First-principles data

tetragonal Sn2SSe (P4/mmm, No. 123) by PBEsol (remark: without LO-TO splitting) -> highest zone-center phonon frequency 100 cm⁻¹
monoclinic PtPdGeSi (Pm, No. 6) by PET-OMat-S (machine-learned potential) (remark: without LO-TO splitting) -> highest zone-center phonon frequency 358 cm⁻¹
orthorhombic PbSnSbH (Amm2, No. 38) by LDA (remark: without LO-TO splitting) -> highest zone-center phonon frequency 443 cm⁻¹
Pb2SSe (R-3m), at 3 GPa by PBE (remark: without LO-TO splitting) -> highest zone-center phonon frequency 195 cm⁻¹
orthorhombic SrTiO3 (Amm2, No. 38) by r2SCAN (remark: without LO-TO splitting) -> highest zone-center phonon frequency 549 cm⁻¹ [measured: SrTiO3 (cubic perovskite, Pm-3m): highest zone-centre phonon 544 cm⁻¹ (single crystal, 300 K, infrared ellipsometry)]
tetradymite-type Sb2SeTe2 (R-3m), +1% biaxial strain in the (0001) plane by SevenNet-l3i5+D3(BJ) (machine-learned potential) (remark: without LO-TO splitting) -> highest zone-center phonon frequency 182 cm⁻¹ [measured: unstrained Sb2SeTe2 (rhombohedral tetradymite-type, R-3m): highest zone-centre phonon 168 cm⁻¹ (300 K, polarised micro-Raman)]
h-MgO (P6_3/mmc, No. 194), biaxially strained by -1.6% in the (11-20) plane by rigid-ion Morse (force field) (remark: without LO-TO splitting) -> highest zone-center phonon frequency 639 cm⁻¹ [measured: unstrained MgO (rocksalt, Fm-3m): highest zone-centre phonon 401 cm⁻¹ (powder, IR absorption)]
CuPt-ordered GaAlAs2, +0.75% axial strain in the [0001] direction by GFN1-xTB (tight binding) (remark: without LO-TO splitting) -> highest zone-center phonon frequency 320 cm⁻¹
tetragonal ScHfCu2 (P4/mmm, No. 123), +1% uniaxial deformation along [100], cell otherwise fixed by MACE-MPA-0 (machine-learned potential) (remark: without LO-TO splitting) -> highest zone-center phonon frequency 161 cm⁻¹
cubic SrSe (Fm-3m, No. 225), constrained to the CaSe lattice by PBE (remark: without LO-TO splitting) -> highest zone-center phonon frequency 179 cm⁻¹ [measured: unstrained SrSe (Fm-3m): zone-centre TO phonon 141 cm⁻¹]
LiRuN (P63mc) by PBEsol (remark: without LO-TO splitting) -> highest zone-center phonon frequency 653 cm⁻¹
trigonal ZrPt2Se6 (P-3m1, No. 164) by GFN1-xTB (tight binding) (remark: doubtful: it relaxed to a cell whose proportions differ from the given one's by over 8%; without LO-TO splitting) -> highest zone-center phonon frequency 216 cm⁻¹
trigonal InAlNSb (P3m1, No. 156) by PBEsol (remark: without LO-TO splitting) -> highest zone-center phonon frequency 664 cm⁻¹
B32 LiIn by PET-OMat-S (machine-learned potential) (remark: without LO-TO splitting) -> highest zone-center phonon frequency 255 cm⁻¹
Bi2Se2Te, sheet, -2% biaxial strain in its plane by LDA (remark: without LO-TO splitting) -> highest zone-center phonon frequency 185 cm⁻¹
diamond cubic Si (Fd-3m) by LDA (remark: without LO-TO splitting) -> highest zone-center phonon frequency 514 cm⁻¹ [measured: highest zone-centre phonon 523 cm⁻¹ (298 K, Raman scattering)]